Benchmark for Ag(NH3)Br (P21/m)

Volume. Calculations give 15.81 Å³/atom with PET-OMat-S (machine-learned potential), 13.35 Å³/atom with r2SCAN+rVV10, 13.59 Å³/atom with r2SCAN+D4, 14.1 Å³/atom with DFT (r2SCAN), 13.59 Å³/atom with r2SCAN+D3(BJ)-ATM, 14.43 Å³/atom with PET-MAD-S 1.6 (machine-learned potential), 13.13 Å³/atom with TM, 13.78 Å³/atom with DFT-PBEsol and 15.74 Å³/atom with hybrid DFT (HSE06). Measurements give 13.75 Å³/atom (100 K, diffraction).